Computed values

* SrSe (P63/mmc): vdW-DF3-opt1 volume 30.0 Å³/atom [experiment: SrSe (Fm-3m): volume 30.23 Å³/atom (diffraction)]